CsUO2(SeO3)Cl (P21/c): calculated and measured properties

Volume: calculated: r²SCAN 22.05 Å³/atom | lab: 21.40 Å³/atom (296 K, diffraction)